Simulation summary

r²SCAN0 run on Ba2BiInSe5 (space group No. 36) finished: computed minimum direct band gap = 3.07 eV
GGA-PBE run on CuSO4·5H2O (space group P-1) finished: computed minimum direct band gap = 1.01 eV
PBE+D3 run on Sn2P2S6 (space group Pc) finished: computed minimum direct band gap = 1.73 eV
PBE0 run on orthorhombic Ba2SiO4 (space group Pnma) finished: computed minimum direct band gap = 7.17 eV
G₀W₀@r²SCAN, plus r²SCAN's shift by spin-orbit coupling run on NaBaP3O9 (space group No. 19), with r2SCAN cell and atomic positions finished: computed minimum direct band gap = 9.26 eV
HSE06 run on orthorhombic Ag2CrO4, with r2SCAN cell and atomic positions finished: computed minimum direct band gap = 2.55 eV
PBE0 run on InAs, cell and ions relaxed in r2SCAN+rVV10 finished: computed minimum direct band gap = 0.95 eV [lab value: band gap = 0.35 eV (300 K)]
HSE06+D3 run on rhombohedral SbI3 (space group No. 148) finished: computed minimum direct band gap = 2.58 eV [lab value: band gap = 2.3 eV]
evGW0 run on Ga2Sn2S5 (space group Pna21), on the r2SCAN structure finished: computed minimum direct band gap = 2.82 eV
LAK run on HgCl (space group I4/mmm) finished: computed minimum direct band gap = 3.38 eV
HSE06, corrected for spin-orbit coupling run on orthorhombic I finished: computed minimum direct band gap = 1.96 eV [lab value: band gap = 1.3 eV]
DD-RSH-CAM with spin-orbit coupling run on gamma-CuI (space group F-43m), on the r2SCAN+rVV10 structure finished: computed minimum direct band gap = 3.61 eV [lab value: band gap = 2.95 eV]